Computed values

Formula & Symmetry & Case & Method & Result & measured \\
\hline
ErGa$_{2}$ & P6/mmm, #191 & - & GGA-PBEsol & magnetic moment per atom 0.83 μB/atom & - \\
Ge$_{2}$Si$_{4}$C & Cm, #8 & - & GGA-PBEsol & calculated band-gap energy 0.00 eV & - \\
27R-carborundum & - & under uniaxial strain of +0.8% in the [11$\bar{2}$0] direction & GGA-PBEsol & V/N 10.4 A^3/atom & unstrained SiC (27-layer polytype, R3m): volume = 10.34 Å³/atom (diffraction) \\
HfZr$_{2}$SiO$_{8}$ & Pmmm, #47 & - & SevenNet-l3i5 (machine-learned potential) & Voigt–Reuss–Hill shear modulus 71.89 GPa; Young's modulus (Voigt–Reuss–Hill average) 195.3 GPa; Poisson's ratio from the Hill-averaged bulk and shear moduli 0.358; polycrystalline longitudinal sound velocity 7.365 km/s; transverse sound velocity v$_{t}$ of the polycrystalline aggregate 3.462 km/s; Θ$_{D}$ (elastic) 507.8 K & - \\
NaMoS3 & Pm-3m & under 1.5 GPa pressure & LDA & cell length a 4.636 Å; ρ 3.586 g cm⁻³; ⟨d$_{NN}$⟩ 2.510 Å; shortest S–X distance (X in the first shell) 2.318 Å; longest S–X distance (X = first-shell neighbor) 2.318 Å; (V − V$_{0}$)/V$_{0}$ -1.491 % & - \\
ordered Si$_{0.5}$Ge$_{0.5}$ & P$\bar{3}$m1, #164 & +2.4% (0001) biaxial strain & GFN1-xTB (tight binding) & calculated band-gap energy 0.21 eV & Si0.5Ge0.5 (alloy, amorphous): optical gap = 1.43 eV (film, hydrogenated a-Si,Ge:H, about 50 at.% Ge, magnetron sputtered, Tauc plot) \\
Zr$_{3}$Sc & Pm$\bar{3}$m, #221 & applied [110]–[001] shear of +1.12% & GGA-PBE & ⟨d$_{NN}$⟩ 3.191 Å; shortest Sc–X distance (X in the first shell) 3.191 Å; longest Sc–X distance (X = first-shell neighbor) 3.217 Å & - \\
PtNi$_{2}$ & Immm, #71 & under uniaxial strain of -3% in the [100] direction & PET-OMat-S (machine-learned potential) & energy relative to the unstrained structure 9.778 meV per atom; σ$_{uniaxial}$ (tensile > 0) -8.934 GPa & - \\
K2AgGaCl6 & Fm-3m & - & LDA & calculated band-gap energy 0.38 eV & - \\
PbSb2O6-type CaSb2O6 & P-31m & +0.75% uniaxial strain along [1-100] & GGA-PBEsol & static ε$_{r}$ 9.5 & - \\
Ag2BiPO6 & R3 & +2.4% uniaxial strain along [0001] & SevenNet-l3i5 (machine-learned potential) & energy relative to the unstrained structure 1.176 meV per atom; σ$_{uniaxial}$ (tensile > 0) 1.215 GPa & - \\
Hf$_{2}$ZrCN$_{2}$ & Pm, #6 & - & GGA-PBEsol & V/N 11.8 A^3/atom & - \\